crystal & space group & system & theory & result & experiment \\
\hline
Ba$_2$ZnSb$_2$ & Ibam, orthorhombic & - & perturbation theory (r²SCAN) & ε$_∞$ used in AMSET 10.1 & - \\
Al$_4$GeO$_8$ & C2/m, monoclinic & - & DFT-r2SCAN & rigidity modulus 109 GPa; Young's modulus 276 GPa & - \\
ZrTiN$_2$ & R$\bar{3}$m, rhombohedral & - & DFT-PBEsol & logarithmic average phonon frequency ω$_{log}$ 32.8 meV; London magnetic penetration depth of the defect-free crystal 34 nm; ξ$_0$ (clean limit) 74 nm; Fermi-surface variation of the superconducting energy gap Δ 39 %; λ × mean-squared phonon energy 1144 meV² & - \\
YRuO$_4$ & P2$_1$/c, monoclinic & - & r²SCAN, Reuss's bound at 300 K & B$_R$ (300 K, r2SCAN) 161.3 GPa & - \\
Cu2WSe4 & I-42m & - & r²SCAN+rVV10 & lattice thermal conductivity along the most conductive direction at room temperature (BTE, r2SCAN) 6.25 W/(m·K) & - \\
CuCd2GaTe4 & I-42m & - & HSE06+D3 & ΔE$_f$ -0.39 eV per atom & - \\
Ba2TiOF6 & Cc & - & r²SCAN+U+rVV10 & ΔE$_f$ -3.99 eV per atom & - \\
Ba$_3$SrNb$_2$O$_9$ & P$\bar{3}$m1, trigonal & - & DFT-r2SCAN & volume per atom 15.7 A^3/atom & Ba3SrNb2O9 (P63/mmc): volume = 16.33 Å³/atom (diffraction) \\
tetradymite (Bi2Te2S) & R-3m & temperature: 600, bands: hse06, doping: 19 & Boltzmann transport at a constant relaxation time (r²SCAN's bands fitted to HSE06's, with spin-orbit coupling) & p-type Seebeck coefficient S (10¹⁹ cm⁻³, 600 K, CRTA) 275 μV/K; hole conductivity effective mass at 600 K and a carrier concentration of 10¹⁹ cm⁻³ 0.40 mₑ; N$_v$*K* (p-type, 10¹⁹ cm⁻³, 600 K) 3.0; power factor S²σ at optimal hole doping at 600 K for a relaxation time of 10 fs 28.0 μW/(cm K²); peak thermoelectric power factor (PF) for holes along the most favourable axis at 600 K with a constant relaxation time of 10 fs 32.3 μW/(cm K²); thermoelectric power factor (PF) anisotropy ratio, best/worst axis, with hole doping optimised for the best axis (T = 600 K) 1.7 & - \\
(114) Zr$_4$AgIn$_3$ surface & I4/mmm, tetragonal & - & DFT-r2SCAN & surface formation energy 1.38 J/m^2 & - \\
La$_8$PdAu$_4$ & R$\bar{3}$m, rhombohedral & - & DFT-PBEsol & mass density 7.96 g/cc; energy relative to competing phases 199 meV/atom; electronic density of states at the Fermi level N(E$_F$) 1.09 per eV per atom & - \\
AgCdAlTe3 & Cm & - & Boltzmann equation in r²SCAN & off-diagonal share of the lattice thermal conductivity at room temperature from r2SCAN Boltzmann transport 3.00 %; ratio of maximum to minimum directional lattice thermal conductivity at room temperature from the Boltzmann transport equation with the r2SCAN functional 1.29; lattice contribution to the thermal conductivity along the least conducting axis at room temperature, calculated by solving the BTE with the r²SCAN functional 1.73 W/(m·K); mean relative spectral width of the phonon modes at room temperature from Boltzmann transport theory at the r²SCAN level 3.00 %; average lattice thermal conductivity at room temperature (r2SCAN) 1.95 W/(m·K) & - \\